* Ge₂SbS₂I₃ [Cmcm]: HSE06@PBE calculated minimum direct band gap 1.371 eV
* hexagonal La₂O₃ [P3̄m1], under biaxial strain of +3% in the (0001) plane, other dimensions fixed: HSE06@PBE calculated minimum direct band gap 5.907 eV; vs lab value: La2O3 (C-form, Ia-3): optical gap 5.6 eV (film, onset of strong absorption, UV absorption edge)
* Pt₂SSe₃, two-dimensional (2D) nanosheet: rev-vdW-DF2 calculated minimum direct band gap 1.615 eV
* Zn₃CdS₂Te₂ [Cmm2], under biaxial strain of +2% in the (010) plane, other dimensions fixed: DFT (r2SCAN) calculated minimum direct band gap 1.143 eV
* Cd3PbSe4 [Amm2]: AM05 calculated minimum direct band gap 1.225 eV
* Al₂In₄P₃As₃ [Pmm2], (001)-plane biaxial strain: -3%: DFT (PBEsol) calculated minimum direct band gap 0.642 eV
* SiO2 [P6222], +0.5% biaxial strain in the (0001) plane: PBE0@PBE calculated minimum direct band gap 8.418 eV; vs lab value: unstrained SiO2 (P42/mnm): optical gap 8.75 eV (single crystal, 290 K, optical absorption threshold)
* InCsI₂ [P3̄m1]: GW (G0W0@PBE) calculated minimum direct band gap 3.889 eV